DFT results

SrGa2O4 (P2_1/c, monoclinic) / DFT-PBEsol / lattice constant a: 8.351 Å / unit cell dimension b: 8.969 Å / unit cell dimension c: 10.675 Å / beta: 94.00 °
β-FeB / r2SCAN+rVV10 / lattice constant a: 5.472 Å / unit cell dimension b: 2.922 Å / unit cell dimension c: 4.040 Å [experiment: a = 5.501, b = 2.948, c = 4.06 Å (powder X-ray diffraction, on the paper's own axes)]